* ScIn<sub>3</sub>O<sub>6</sub> (space group R3), -2% uniaxial strain along [0001]: DFT (PBEsol) mean atomic volume 12 A^3/atom
* Cd<sub>2</sub>SeTe (space group P-4m2): HSEsol calculated electronic band gap 1.2 eV
* MgZnSe<sub>2</sub> (space group R3m): DFT (PBEsol) ΔE<sub>f</sub> -0.9 eV per atom
* Cu3TeS3Cl (space group R3m), +1.6% biaxial strain in the (0001) plane: DFT (PBE) (remark: without LO-TO splitting) highest-frequency Γ mode without LO–TO splitting 321 1/cm [observed: unstrained Cu3TeS3Cl (R3m): highest zone-centre phonon 359 cm⁻¹ (powder, Raman)]
* SnGeBi<sub>4</sub>Te<sub>8</sub>, sheet: DFT (PBE) average nearest-neighbor distance ⟨d<sub>NN</sub>⟩ 3.066 Å, geometric thickness (center to center of the outermost atoms) 11.20 Å, cell parameter a 4.408 Å, unit-cell parameter b 7.650 Å, average distance from the Bi site to its 6 nearest neighbors 3.185 Å
* La<sub>2</sub>YAlO<sub>6</sub> (space group P3m1): DFT (PBEsol) (remark: without LO-TO splitting) highest-frequency Γ mode without LO–TO splitting 675 1/cm
* Pb<sub>3</sub>Si<sub>5</sub> (space group Cm): rev-vdW-DF2 calculated electronic band gap 0.0 eV
* Ca<sub>3</sub>P<sub>4</sub> (space group Fdd2): TASK calculated electronic band gap 1.4 eV